{"formula": "Zr₂HfSiO₈", "sg": "#121", "xc": "DFT (r2SCAN)", "average volume per atom [A^3/atom]": 11}
{"formula": "AlYSi", "sg": "#109", "xc": "SevenNet-l3i5 (machine-learned potential)", "average volume per atom [A^3/atom]": 20, "experiment": "AlYSi (Cmcm): volume 19.57 Å³/atom (diffraction)"}
{"formula": "VCs₂I₃F", "sg": "#71", "case": "uniaxial strain ε = +2% along [010]", "xc": "hybrid DFT (HSE06)", "average volume per atom [A^3/atom]": 38}
{"formula": "HfPbO₃", "sg": "#160", "xc": "WC", "average volume per atom [A^3/atom]": 14, "experiment": "HfPbO3 (Pbam): volume 13.97 Å³/atom (diffraction)"}